crystal & space group & system & experiment & method & remark & volume [Å³/atom] \\
\hline
Si5C4Ge & I-4m2 & - & - & PBEsol & - & 11.9 \\
Hf2Ti2Al3 & P6/mmm & - & - & HISS & - & 17.8 \\
Ti2NbSi2 & P4/mbm & +3% uniaxial strain along [110] & - & HSE06 & - & 15.4 \\
β-HfBaP$_{2}$O$_{8}$ & - & - & - & r2SCAN+D3(BJ) & - & 14.8 \\
hexagonal TiBaAs$_{2}$ & P6$_{3}$/mmc, No. 194 & (0001) plane strained biaxially by +1.2% & - & TM & - & 24.3 \\
monoclinic ZnKSO$_{4}$F & C2/c, No. 15 & - & - & SevenNet-l3i5 (machine-learned potential) & - & 13.8 \\
triclinic Al$_{2}$BeTe$_{2}$Se$_{2}$ & P1, No. 1 & - & - & PET-OMat-S (machine-learned potential) & - & 26.1 \\
orthorhombic magnesium ditantalate (MgTa$_{2}$O$_{6}$) & Amm2, No. 38 & - & MgTa2O6 (P42/mnm): volume = 11.38 Å³/atom (diffraction) & PBEsol & - & 17.1 \\
coloradoite (mercury(II) telluride) & - & (001) plane strained biaxially by +2.4% & unstrained HgTe (F-43m): volume = 33.50 Å³/atom (diffraction) & CAM-B3LYP & doubtful: the run may have ended in a false, metastable or unconverged electronic or spin state & 36.0 \\
tetragonal Pt$_{3}$W$_{2}$ & I4/mmm, No. 139 & - & - & r2SCAN & - & 15.3 \\
rhombohedral RhCuNa$_{2}$Cl$_{6}$ & R3, No. 146 & - & - & r2SCAN & - & 22.7 \\
KCd2InTeSe3 & Cm & - & - & r2SCAN & - & 32.6 \\
CoTe2 & P-3m1 & - & CoTe2 (Pnnm): volume = 21.60 Å³/atom (diffraction) & HSE06 & - & 22.7 \\
Cd4SSe3 & Pmn21 & at 1.5 GPa & - & PBEsol & - & 26.5 \\
K2PtCl6-type rubidium hexachlorotitanate(IV) & - & - & volume = 27.13 Å³/atom (diffraction) & r2SCAN+D3(BJ) & - & 26.8 \\
rhombohedral WCd$_{2}$MgO$_{6}$ & R3, No. 146 & - & - & PBEsol & - & 11.6 \\
tetragonal Ru$_{2}$Nd$_{2}$GeSi & P4mm, No. 99 & at 4 GPa & - & CHGNet 0.3.0 (machine-learned potential) & - & 20.0 \\
zinc-blende beryllium selenide & F-43m, No. 216 & (001) plane strained biaxially by +3% & - & r2SCAN-L & - & 17.8 \\
tetragonal CdMgSe$_{2}$ & I-42d, No. 122 & - & - & LDA & - & 26.2 \\
rhombohedral Zn$_{4}$HgS$_{4}$Te & R3m, No. 160 & - & - & PET-MAD-S 1.6+D3(BJ) (machine-learned potential) & - & 22.1 \\
monoclinic BiTl$_{2}$Ag$_{3}$O$_{6}$ & C2/m, No. 12 & (100) plane strained biaxially by +0.8% & - & r2SCAN & - & 17.0 \\
monoclinic TlRbCs$_{2}$F$_{4}$ & P2/m, No. 10 & - & - & PET-MAD-S 1.6+D3(BJ) (machine-learned potential) & - & 24.0 \\
monoclinic NaK$_{3}$Cs$_{2}$H$_{4}$F$_{2}$ & C2, No. 5 & (001) plane strained biaxially by +1.5% & - & PBEsol & - & 23.1 \\
tetragonal MoNaLiO$_{4}$ & I-4, No. 82 & - & - & r2SCAN & - & 16.0 \\